{"formula": "Al₂LuN₃", "sg": "Imm2, no. 44", "xc": "r²SCAN", "volume [Å³/atom]": 12}
{"formula": "SiSn", "sg": "Pnnm, no. 58", "xc": "GFN1-xTB (tight binding)", "volume [Å³/atom]": 27}
{"formula": "W (tungsten)", "sg": "Pm-3n, no. 223", "case": "biaxially strained by -0.75% in the (001) plane", "xc": "AM05", "volume [Å³/atom]": 15, "measured": "unstrained W (Pm-3n): volume 16.42 Å³/atom (diffraction)"}
{"formula": "Cu2Se", "sg": "Pn-3m", "xc": "optB88-vdW", "volume [Å³/atom]": 24, "measured": "Cu2Se (F-43m): volume 16.60 Å³/atom (diffraction)"}